Calculated properties

[PBEsol] Mn13Fe3 (Amm2), +2.4% biaxial strain in the (100) plane (remark: doubtful): average volume per atom = 10.8 Å^3/atom
[HSE06] Cs3K3Bi2 (P3m1): calculated band-gap energy = 0.42 eV
[PBEsol] Sc4TiAsTe2 (P2/m) (remark: not the ground state): B_0 = 63 GPa
[rMS-RPBEl] Ag2HgSiSe3Te (Cm): calculated E_g (direct) = 0.185 eV
[WC] Mg5Se4Te (I4/mmm) (remark: doubtful): hole effective mass (harmonic mean over directions) = 0.338 m_e
[PET-OMat-S (machine-learned potential)] Na2LiCu3Si6 (R32): ΔH_f = 0.21 eV/atom
[revM11] orpiment (arsenic trisulfide), -2.4% axial strain in the [001] direction: calculated E_g (direct) = 8.050 eV; vs lab value: unstrained As2S3 (phase not stated): smallest direct gap 2.9 eV (single crystal, 10 K, strong direct-transition edge, optical absorption)
[PBEsol+DMFT] MnGa4 (Im-3m), +4.5% shear deformation between [110] and [001] (remark: not the ground state): calculated band-gap energy = 0.00 eV; vs lab value: unstrained MnGa4 (Im-3m): band gap 0 eV (a metal, no gap)